DFT results

Q: What does DFT-PBEsol give for cubic Fe₃Se₄ [No. 227] (5 GPa) (remark: doubtful)?
A: The lattice constant a is 9.688 Å, the density is 7.062 g/cm³, the mean distance to the nearest neighbour is 2.241 Å and the mean distance from the Se site to its 4 nearest neighbours is 2.325 Å.
When Fe3Se4 (monoclinic, pseudo NiAs type, C2/m) at ambient pressure is measured, the density is 6.52 g/cm³ (powder, 293 K, X-ray density from cell, neutron diffraction).

Q: What does PET-MAD-S 1.6 (machine-learned potential) give for orthorhombic Co₂RhNi₃Mg₆ [No. 71] (under biaxial strain of +1% in the (001) plane) (remark: without LO-TO splitting)?
A: The top optical phonon is 335 cm-1.

Task: estimate the DFT-PBEsol result for rhombohedral VB₃ [No. 166].
Answer: bulk modulus 248 GPa

Q: What does HISS give for trigonal GaBNSb [No. 156]?
A: The density of states within about 0.2 eV of the Fermi level is 0.078 states/eV per atom.

Task: estimate the DFT-HSE06 result for BiAuF6 [Fm-3m] (remark: doubtful: a missing or small moment may come from starting with too little spin, or none).
Answer: energy of formation -1.53 eV/atom

Q: What does EAM (force field) give for Ta2Co [I4/mcm]?
A: The volume is 15.7 Å³/atom.
When it is measured, the volume is 15.49 Å³/atom (diffraction).

Task: estimate the DFT-PBEsol result for cubic NbCoSi [No. 216] (fixed VCoSi cell).
Answer: largest spin moment on one atom 0.000 μB

Q: What does PET-OMat-S (machine-learned potential) give for Mg2C [Fm-3m] (+1.5% biaxial strain in the (110) plane)?
A: The volume is 13.9 Å³/atom.